Calculated properties

1T-RhTe2 (P-3m1); r2SCAN; average volume per atom: 24.7 Å3/atom [experimental value: RhTe2 (Pa-3): volume 22.27 Å³/atom (diffraction)]
Ti2GaN (P63/mmc); linear response in PBEsol; λ$_{ep}$: 0.25
cubic PbClF (F$\bar{4}$3m, No. 216); PBEsol; formation energy from the elements: -1.61 eV/atom [experimental value: PbClF (P4/nmm): formation enthalpy -534.7 kJ/mol, or -1.847 eV/atom (298 K)]
tetragonal AuMn$_{2}$RbAs$_{2}$ (I4/mmm, No. 139); HSE06; computed electronic band gap: 1.24 eV
BaMnSbF (P4/nmm); HSE06; computed direct band gap: 1.54 eV; computed band gap in the presence of spin-orbit coupling: 1.45 eV
BaAuSi (P-6m2); PBEsol; formation energy from the elements: -0.62 eV/atom
cubic PbYLi (F$\bar{4}$3m, No. 216); r2SCAN; formation energy from the elements: -0.47 eV/atom
monoclinic WNbNa$_{2}$O$_{5}$N (Pc, No. 7); r2SCAN+rVV10; ε$_{s}$: 51.7